DFT-r2SCAN gives CdIn2S4 in Fd-3m a cell volume per atom of 23 A^3/atom. Experiment gives it a volume of 22.48 Å³/atom (diffraction). revPBE+D3 gives cubic Laves phase Cu2Mg a cell volume per atom of 13 A^3/atom. In experiments on it, the volume is 14.42 Å³/atom (diffraction). DFT-PBEsol gives RuSe2 in Pa-3 a cell volume per atom of 17 A^3/atom. In experiments on it, the volume is 17.42 Å³/atom (diffraction). DFT (LDA) gives trirutile-type Ta2NiO6 a cell volume per atom of 11 A^3/atom. Measurements on it find a volume of 11.33 Å³/atom (diffraction). BEEF-vdW gives FeSb2O4 in P4_2/mbc a cell volume per atom of 16 A^3/atom. Measurements on it find a volume of 15.60 Å³/atom (diffraction). DFT-r2SCAN gives hcp Cd in P6_3/mmc a cell volume per atom of 22 A^3/atom. Experimentally, it has a volume of 21.59 Å³/atom (diffraction). DFT-r2SCAN gives rock-salt EuS in Fm-3m a cell volume per atom of 25 A^3/atom. Experimentally, it has a volume of 26.58 Å³/atom (diffraction). DFT-r2SCAN predicts that monazite LaPO4 has a cell volume per atom of 13 A^3/atom. As measured, it has a volume of 12.66 Å³/atom (diffraction).